Simulation summary

| formula | space group | system | theory | remark | result | lab value |
|---|---|---|---|---|---|---|
| Rb2H2S | I4/mmm | - | DSH | - | calculated direct band gap 5.619 eV | - |
| lead tin mercury sulfide (Pb2Sn2HgS5) | Cm | - | PBEsol | without LO-TO splitting | ω_max(Γ) 310 1/cm | - |
| TiHfSe2Te2 | P3m1 | +2% (0001) biaxial strain | optB88-vdW | - | average volume per atom 27.9 A^3/atom | - |
| Ga2Ag2Ir2TiHf | P-4m2 | - | r2SCAN+SOC | doubtful: it includes the strain energy of another functional's geometry | formation energy from the elements -0.41 eV atom⁻¹ | - |
| MgIr2In | Fm-3m | - | LDA | - | formation energy from the elements -0.27 eV atom⁻¹ | - |
| S | Cmme | under 2 GPa | HSE06+D3 | - | cell parameter a 3.790 Å; lattice constant b 9.434 Å; cell parameter along the c axis 4.967 Å; mass per unit volume 2.398 g/cm3; average nearest-neighbor distance ⟨d_NN⟩ 1.857 Å; shortest S nearest-neighbour distance 1.857 Å | S (rhombic α, Fddd) at ambient pressure: density = 2.07 g/cm³ (293 K) |
| V-Pd-Al compound VPd2Al | Fm-3m | fixed VNi2Al cell | LDA (VWN) | - | electronic DOS in a window of about ±0.2 eV centered on the Fermi energy 1.011 states/eV per atom; mean Fermi speed 2.756 10⁵ m/s; maximum local spin moment 0.000 Bohr magnetons | - |
| Zr-Ta-Nb compound ZrTa2Nb2 | C2/m | - | r²SCAN | - | average volume per atom 18.9 A^3/atom | - |
| gallium indium nitride (Ga5In3N8) | P3m1 | - | r²SCAN | - | formation energy from the elements -0.37 eV atom⁻¹ | - |
| lead tin sulfide (Pb3SnS4) | Amm2 | +1.6% (001) biaxial strain | DD-RSH-CAM | - | calculated band-gap energy 1.53 eV | - |
| Ti-Fe-Zn compound Ti3Fe2Zn | P4/mmm | under 7.5 GPa | r²SCAN | - | calculated band-gap energy 0.00 eV | - |
| SrB2Te4 | Cccm | - | mBJ | doubtful | direction-averaged hole mass m_h (harmonic mean) 0.507 m_e | - |
| tantalum tungsten molybdenum carbide (TaW2Mo2C5) | P3m1 | - | OFR2 | - | electronic DOS in a window of about ±0.2 eV centered on the Fermi energy 0.288 states/eV per atom | - |
| Ca2MgNBi | P4/mmm | - | LDA+SOC | - | calculated band-gap energy 0.00 eV | - |
| iridium aluminum oxide (IrAlO4) | I41md | - | HSE06 | - | electronic DOS in a window of about ±0.4 eV centered on the Fermi energy 0.161 states/eV per atom; G_VRH 134.6 GPa; E_Hill 345.5 GPa; elastic constant C11 532.5 GPa; elastic constant C12 68.52 GPa; elastic constant C13 174.5 GPa | - |
| Zn3S2Te | I-4m2 | - | r2SCANh | - | calculated band-gap energy 2.19 eV | - |
| LaAg3Ga | I4mm | - | HSE06 | - | electronic DOS in a window of about ±0.2 eV centered on the Fermi energy 0.561 states/eV per atom | - |
| Tl4SbPBi2 | I-4 | - | HSE06 | - | electronic DOS in a window of about ±0.2 eV centered on the Fermi energy 0.078 states/eV per atom | - |
| ruthenium silicide (Ru2Si) | P-62m | - | PBEsol | - | formation energy from the elements -0.33 eV atom⁻¹ | - |
| magnesium zinc oxide (MgZnO2) | Pmmn | +1.5% biaxial strain parallel to (100), zero out-of-plane strain | TPSS | - | calculated direct band gap 2.742 eV | MgZnO2 (alloy, P63mc): band gap = 4.5 eV (film) |
| MoZrSe3Te | P3m1 | - | r2SCAN+rVV10 | - | mass per unit volume 6.303 g/cm3; average nearest-neighbor distance ⟨d_NN⟩ 2.652 Å; cell parameter a 3.563 Å; cell parameter along the c axis 13.22 Å; average nearest-neighbor distance at the 6-coordinate Zr site 2.676 Å | - |
| Be-Ta compound BeTa | Cmcm | - | HSE06 | doubtful: it includes the strain energy of another functional's geometry | formation energy from the elements -0.23 eV atom⁻¹ | - |
| chromium iridium telluride (CrIrTe) | Cmcm | shear strain of +1.2% between the [010] and [001] directions | r2SCAN+D3(BJ) | - | average nearest-neighbor distance ⟨d_NN⟩ 2.482 Å; shortest Te nearest-neighbour distance 2.630 Å; d_max from Te to its first coordination shell 2.758 Å | - |
| Li-Ag-Sn compound Li2AgSn | F-43m | - | LDA | - | electronic DOS in a window of about ±0.2 eV centered on the Fermi energy 0.251 states/eV per atom; mean Fermi speed 10.46 10⁵ m/s | - |
| MoTiS3Se | P3m1 | +0.75% uniaxial strain parallel to [11-20] | HSE06+D3(BJ) | - | calculated band-gap energy 0.00 eV | - |
| Ba-Rh-Cu compound Ba2RhCu2 | R-3m | - | PBEsol | - | average volume per atom 29.9 A^3/atom | - |
| ScIr2Ga | Fm-3m | -2% biaxial strain in the (110) plane | SevenNet-l3i5 (machine-learned potential) | - | average volume per atom 15.1 A^3/atom | - |
| tantalum silicide (TaSi) | Pnma | -0.5% uniaxial strain parallel to [001] | LDA (VWN) | - | electronic DOS in a window of about ±0.2 eV centered on the Fermi energy 0.540 states/eV per atom | - |
| SnPbSeTe | Pmm2 | - | PET-OMAD-S (machine-learned potential) | - | average volume per atom 30.7 A^3/atom | - |
| Hf-Pd-Cu-Ga compound HfPdCuGa | F-43m | - | r²SCAN | - | average volume per atom 15.4 A^3/atom | - |
| Mg3HgSe2Te2 | R3m | - | LDA | - | formation energy from the elements -0.79 eV atom⁻¹ | - |
| magnesium cadmium sulfide (Mg3CdS4) | P-4m2 | - | SG4 | - | minimum optical phonon frequency ω_min at the Γ point (imaginary modes negative) 56.50 1/cm | - |